Calculated properties

Crystal  Space group  System  Theory  Remark  Computed bandgap [eV]  experiment
ZnCd2Mg2Te5  R3m, #160  -  rMS-RPBEl  -  1.35  -
Rb2PdF3Br  Amm2  -  DD-RSH-CAM  -  6.09  -
Mg2SeTe  I-42d, #122  under biaxial strain of +0.75% in the (100) plane  HSE03  -  3.01  -
SnSiO4  Cmmm, #65  uniaxially strained by +2% along [001]  DFT-HSE06  -  4.00  -
RhPtB2  F222, #22  -  HISS+SOC  -  0.00  -
Ni3Al2As  R-3m, #166  cell parameters taken from Mg2Ni3As  DFT-HSE06  -  0.00  -
Sn2GaCuO6  R3, #146  -  BLYP+U  doubtful: so small a gap may close between the k-points  0.08  -
GaAlB2P4  Pm  -1.6% biaxial strain in the (100) plane  DFT-r2SCAN  -  0.59  -
ScHfSi  Ima2, #46  -  DFT-PBEsol  -  0.00  -
V3Ba2O9  P2_1, #4  uniaxially strained by +1.5% along [001]  DFT-PBEsol  doubtful: the gap is so narrow that the bands may be crossed or inverted  0.02  -
Be3CdSeTe3  Amm2, #38  -  HSE03  -  2.45  -
wurtz-stannite CdAg2SiS4  -  -  TASK  -  2.46  band gap = 2.56 eV (powder, diffuse reflectance)
ZnSrP  C2/m, #12  cell parameters taken from CaZnP  r²SCAN0  -  1.90  -
Si3C2Ge  I-4m2, #119  biaxially strained by +3% in the (100) plane, cell otherwise fixed  DFT-HSE06  -  0.00  -
Al2Ga3As3P2  Cm, #8  +0.75% shear, axes [001] and [010]  DFT-r2SCAN  -  1.73  -
AgNiC4N4  Cmcm, #63  -  HSE06+D3(BJ)  -  2.24  -